First-principles data

Calculations on monoclinic P2O3 (space group P21/m, no. 11) with r2SCAN+D4 yield a theoretical lowest direct band-gap energy E_dir of 3.997 eV. Calculations on BaSrNb4O12 (space group P2/m) (-1.2% biaxial strain in the (100) plane) with PET-OMat-S (machine-learned potential) yield a strain energy of 2.064 meV per atom and an average of the two in-plane principal stresses (tension taken as positive) of -1.912 GPa. Calculations on monoclinic SnIBr2 (space group C2/m, no. 12) (biaxial ε_∥ = -2%, (001) plane) with r2SCAN+D3(BJ) yield a theoretical bandgap of 2.2 eV. Calculations on a sheet of CeNI with PBEsol+SOC yield an IP of 5.8 eV. Calculations on cubic RbVBr6 (space group F-43m, no. 216) (+4.5% [001] uniaxial strain) with HSE06 yield a ρ of 3.391 g cm⁻³, a mean nearest-neighbour distance of 2.580 Å, a distance from vanadium to the closest atom in its first coordination shell of 2.414 Å and a first-shell V bond distance (max.) of 2.431 Å. Calculations on rhombohedral Sr2PtHg (space group R3m, no. 160) with PET-MAD-S 1.6 (machine-learned potential) yield a ΔE_f of -0.6 eV atom⁻¹. With PET-MAD-S 1.6 (machine-learned potential), we obtain for tetragonal YScSb (space group P4/nmm, no. 129) a lowest zone-center optical phonon frequency (negative if imaginary) of 81.77 cm⁻¹. Calculations on monoclinic SbSe2 (space group C2/m, no. 12) (+2% biaxial (001) strain at constant perpendicular cell length) with DD-RSH-CAM yield a theoretical lowest direct band-gap energy E_dir of 1.166 eV. With r2SCAN, we obtain for alpha-Sr2VO4 (space group I4/mmm, no. 139) an atomic volume of 13 Å³ per atom. Experiment gives Sr2VO4 (I4/mmm) a volume of 13.22 Å³/atom (diffraction). Calculations on tetragonal WCo3Si5 (space group I-4m2, no. 119) (biaxial ε_∥ = +1.6%, (001) plane) with r2SCAN yield a near-Fermi-level density of states (DOS, window half-width ≈ 0.2 eV) of 0.264 states/eV per atom, a strain energy of 6.400 meV per atom and an average of the two in-plane principal stresses (tension taken as positive) of 4.995 GPa. With r2SCAN, we obtain for Re3Ru (space group Imm2) a first-shell Re bond distance (max.) of 2.783 Å. Calculations on orthorhombic Ti4Ru2Fe4Ir2Zn3Ga (space group Fmm2, no. 42) (4 GPa) with GAM (remark: doubtful) yield a net magnetic moment μ of 0.4 μ_B/atom. With PBEsol, we obtain for RhNi6Au (space group P4/mmm) an atomic volume of 12 Å³ per atom. Calculations on trigonal Sn4S7Te (space group P3m1, no. 156) with rVV10 (remark: without LO-TO splitting) yield an ω_max(Γ) of 317 cm⁻¹. With r2SCAN, we obtain for NaLi2CrO4 (space group I-42m) (at 2.5 GPa) a net magnetic moment μ of 0.1 μ_B/atom. Calculations on orthorhombic MnFe14Co (space group Cmmm, no. 65) (+1% [100] uniaxial strain, lateral dimensions fixed) with MEAM (force field) yield a strain energy of 0.856 meV per atom and a uniaxial tensile stress (negative in compression) of 2.301 GPa.